crystal & symmetry & system & theory & remark & result & experiment \\
\hline
Cl2Zn & - & ultrathin sheet, isotropic in-plane strain of -2% & revPBE+D3(BJ) & - & min. optical phonon freq. at Γ (imag. as negative) 121.5 cm^-1 & - \\
PtSe4W & #156 & - & PET-OMat-S (machine-learned potential) & doubtful: it includes the strain energy of another functional's geometry & formation energy from the elements -0.27 eV atom⁻¹ & - \\
Al6PAs2Sb3 & P3m1 & +0.75% biaxial strain in the (0001) plane & PBEsol & - & min. optical phonon freq. at Γ (imag. as negative) 35.57 cm^-1 & - \\
hexagonal Na3Sb & - & (11-20) biaxial strain, ε = +1.2% & PBEsol & - & volume 29.2 Å^3/atom & unstrained Na3Sb (P63/mmc): volume 29.48 Å³/atom (diffraction) \\
tetragonal BaTiO3 & P4mm & +3% biaxial strain in the (100) plane & B3LYP & - & calculated minimum vertical band gap 4.007 eV & unstrained BaTiO3 (P4mm): smallest direct gap 3.05 eV (298 K, optical absorption) \\
Hf2O6PbSr & #123 & - & SCAN & - & volume 13.8 Å^3/atom & - \\
Au8S & F-43m & at 2 GPa & PBEsol & - & volume 18.7 Å^3/atom & - \\
O6ScSr2Ta & #123 & - & LDA & doubtful & electron effective mass m* 0.40 m_e & - \\
B2 AuY & #221 & - & PBE & without LO-TO splitting & maximum zone-center phonon frequency (no LO-TO splitting) 96 cm^-1 & - \\
SnZn3O4 & C2/m & - & PBE+D3(BJ) & - & electron effective mass m* 0.51 m_e & - \\
AsAuCa2 & #225 & (110) biaxial strain, ε = +1.5% & CHGNet 0.3.0 (machine-learned potential) & - & E_strained − E_unstrained 1.423 meV/atom; average in-plane stress (tensile positive) 0.597 GPa & - \\
O4TaY & #115 & - & PBEsol & - & min. optical phonon freq. at Γ (imag. as negative) -163.2 cm^-1; relative permittivity εr (electronic contribution, averaged over directions) 5.922; long-wavelength index of refraction (isotropic average) 2.433; signed birefringence (nε − nω) -0.263 & - \\
Sr2N & R-3m & +1% uniaxial strain along [0001] & r2SCAN & - & mean density of states in a window of roughly ±0.2 eV centred on EF 0.286 states/eV per atom; mean Fermi speed 5.209 10⁵ m/s; E_strained − E_unstrained 0.416 meV/atom; applied uniaxial stress (σ > 0 for tension) 0.445 GPa & - \\
BaO3Ta & #221 & (111) biaxial strain, ε = -1.5% & PBE & - & min. optical phonon freq. at Γ (imag. as negative) 106.5 cm^-1 & - \\
ScAlN2 & P4/mmm & -1.6% biaxial strain in the (110) plane & r2SCAN & - & hole conductivity effective mass (directional harmonic mean) 0.325 m_e; E_strained − E_unstrained 8.322 meV/atom; average in-plane stress (tensile positive) -8.333 GPa & - \\
CuInNaS3 & #44 & - & PBE+D4 & doubtful: the cell isn't fully relaxed & mean density of states in a window of roughly ±0.2 eV centred on EF 0.411 states/eV per atom & - \\
Cd2GeO6Sn & #146 & - & PET-MAD-S 1.6 (machine-learned potential) & - & volume 12.1 Å^3/atom & - \\
cubic diamond (C) & - & ε_biax = -1.5% in the (001) plane, all other strains zero & GW (G0W0 from PBE) & - & calculated minimum vertical band gap 7.357 eV & unstrained C (diamond, Fd-3m): smallest direct gap 7.2 eV (298 K) \\
Ru2TiW & #123 & (001) biaxial strain, ε = -3% & PBEsol & - & volume 14.0 Å^3/atom & - \\
CaNi2As2 & I4/mmm & - & SCAN & - & calculated energy gap 0.00 eV & band gap 0 eV (a metal, no gap) \\
HfZrN2 & P-3m1 & P-3m1 order with 38% unlike pairs & PET-OMat-S (machine-learned potential) & - & Hill shear modulus 141.0 GPa; Hill-averaged Young's modulus 353.0 GPa; highest zone-center phonon frequency of the computed cell 625.3 cm^-1; energy relative to the ordered P3m1 structure 0.073 meV/atom; Poisson's ratio (Hill) 0.251; longitudinal wave speed cL in a polycrystal 6.403 km s⁻¹ & - \\
Ba3O9Pb2Zr & #123 & - & MACE-MPA-0 (machine-learned potential) & - & Hill shear modulus 61.49 GPa; Hill-averaged Young's modulus 156.1 GPa; elastic stiffness c11 212.1 GPa; elastic stiffness c12 62.38 GPa; elastic stiffness c13 63.09 GPa; elastic stiffness c33 215.0 GPa & - \\
As2GaIn2N & #156 & - & RPBE & - & mean density of states in a window of roughly ±0.2 eV centred on EF 0.113 states/eV per atom & - \\
CuO2 & #227 & - & MACE-MPA-0 (machine-learned potential) & - & volume 11.6 Å^3/atom & CuO2 (Fmmm): volume 18.93 Å³/atom (diffraction) \\
O2Si & #33 & uniaxial ε_[010] = +3.6%, ε⊥ = 0 & HSE06@PBE & - & calculated energy gap 7.42 eV & unstrained O2Si (amorphous, fused silica): band gap 9.0 eV (298 K) \\
In4S2SeTe & #156 & (0001) biaxial strain, ε = -1.5% & HSE03 & - & calculated energy gap 0.68 eV & - \\
MgO4Sn2Zn & #44 & at 3 GPa & rev-vdW-DF2 & - & volume 15.6 Å^3/atom & - \\
ScInAlN3 & P3m1 & -0.75% biaxial strain in the (10-10) plane & LDA & doubtful & electron effective mass m* 0.52 m_e & - \\
InS & - & ultrathin sheet & PBE+D3(BJ)+SOC & - & ionization potential 6.31 eV & - \\
In6Se7 & #11 & - & r2SCAN & - & calculated minimum vertical band gap 0.170 eV & smallest direct gap 0.77 eV (300 K, microthermoreflectance) \\
rock-salt SnP & Fm-3m & - & PET-OMat-S (machine-learned potential) & - & Hill shear modulus 40.96 GPa; Hill-averaged Young's modulus 101.8 GPa; elastic stiffness c11 148.7 GPa; elastic stiffness c12 24.36 GPa; elastic stiffness c44 30.80 GPa & - \\
double perovskite Cs2AgInBr6 & Fm-3m & - & PBE & - & volume 35.2 Å^3/atom & - \\